First-principles data

DFT-PBEsol predicts that TiBi$_2$CaO$_6$ (space group R3, rhombohedral) has an electron effective mass m* of 1.45 m₀.
BEEF-vdW gives rock-salt GaN (space group Fm-3m, cubic) (-1% uniaxial strain along [001]) a calculated energy gap of 0.3 eV. In the lab, unstrained GaN (P63mc) shows a band gap of 3.39 eV (bulk).
DFT-HSE06 gives VHfTa$_2$N$_4$ (space group P4mm, tetragonal) (on the lattice of Ta2NbVN4) a calculated energy gap of 0.0 eV.
DFT-r2SCAN predicts that HfSn2GeO8 (space group C2/m) (on the lattice of HfTi2GeO8) has an average nearest-neighbor distance of 1.918 angstrom and a ⟨d⟩ from the Sn site to its 6 NNs of 2.012 angstrom.
DFT-HSE06 gives CdHg2S3 (space group P3m1) (remark: doubtful: it includes the strain energy of another functional's geometry) a formation energy per atom of -0.4 eV atom⁻¹.
rMS-RPBEl gives Ti$_4$GeC$_2$S (space group P-6m2, hexagonal) a density of states N(E) averaged over approximately E$_F$ ± 0.2 eV of 0.388 states/eV per atom.
DFT-HSE06 predicts that SrHfP2 (space group R-3m) has an average volume per atom of 23 A^3/atom.
DFT-r2SCAN gives MgRaSbH (space group P3m1, trigonal) an average volume per atom of 27 A^3/atom.
PBEsol+U predicts that VGaO$_4$ (space group I-4, tetragonal) (remark: without LO-TO splitting) has a maximum zone-center phonon frequency (no LO-TO splitting) of 926 1/cm.
DFT-PBEsol predicts that AlTiC$_2$ (space group P-6m2, hexagonal) has a resistivity ρ at 300 K of 40 μΩ-cm.
DFT-r2SCAN predicts that ZnIr$_2$Sc$_3$ (space group P4/mmm, tetragonal) has a lattice parameter along the a axis of 3.204 angstrom, a lattice constant c of 10.03 angstrom, a mass per unit volume of 9.427 g cm⁻³ and an average nearest-neighbor distance of 2.792 angstrom.
mBEEF predicts that AlAu$_2$Y (space group Fm-3m, cubic) has a formation energy per atom of -0.9 eV atom⁻¹.
PBEsol+D3 gives B$_2$AsSb (space group P-4m2, tetragonal) an average volume per atom of 16 A^3/atom.
DFT-PBEsol predicts that MoY$_6$O$_{12}$ (space group R-3, rhombohedral) (+1.5% uniaxial strain along [11-20]) has a strain energy per atom of 1.464 meV atom⁻¹ and a σ (uniaxial, tension positive) of 2.328 GPa.
DFT-r2SCAN predicts that La$_6$N$_2$O$_2$Se$_3$S (space group Cm, monoclinic) has an average nearest-neighbor distance around S (CN = 6) of 3.170 angstrom and an average nearest-neighbor distance around Se (CN = 6) of 3.170 angstrom.
DFT (LDA) predicts that AlAuScLi (space group F-43m, cubic) has a calculated lowest direct bandgap of 1.239 eV.
DFT (LDA) gives Al$_4$PAsSb$_2$ (space group I-42m, tetragonal) an electron effective mass m* of 0.19 m₀.
DFT-r2SCAN gives chalcopyrite ZnSiP$_2$ a low-frequency dielectric constant of 11. Measurements on it find a static permittivity of 11.52 (average over crystal directions).
DFT-HSE06 predicts that Mg$_3$CaTe$_4$ (space group Pm-3m, cubic) (remark: doubtful: it includes the strain energy of another functional's geometry) has an energy relative to the composition-weighted average of CaTe and MgTe in their Fm-3m forms of 46.27 meV atom⁻¹.
DFT (LDA) gives ZrCaP$_2$O$_8$ (space group P-3m1, trigonal) a lowest optical-branch frequency at the BZ center (negative for an imaginary mode) of -112.7 1/cm.
DFT-PBEsol gives In$_2$Hg$_2$Cu$_2$TeS$_5$ (space group P1, triclinic) an average volume per atom of 24 A^3/atom.
PET-OMat-S (machine-learned potential) predicts that Ni$_2$YGeAs (space group I4mm, tetragonal) (on the lattice of YNi2GeP) has a lowest optical-branch frequency at the BZ center (negative for an imaginary mode) of 77.43 1/cm.
vdW-DF-cx gives PtRhTa (space group P6$_3$/mmc, hexagonal) a formation energy per atom of -0.6 eV atom⁻¹.
DFT-PBEsol predicts that Ga$_2$CuIr$_2$FeTi$_2$ (space group P-4m2, tetragonal) has a formation energy per atom of -0.6 eV atom⁻¹.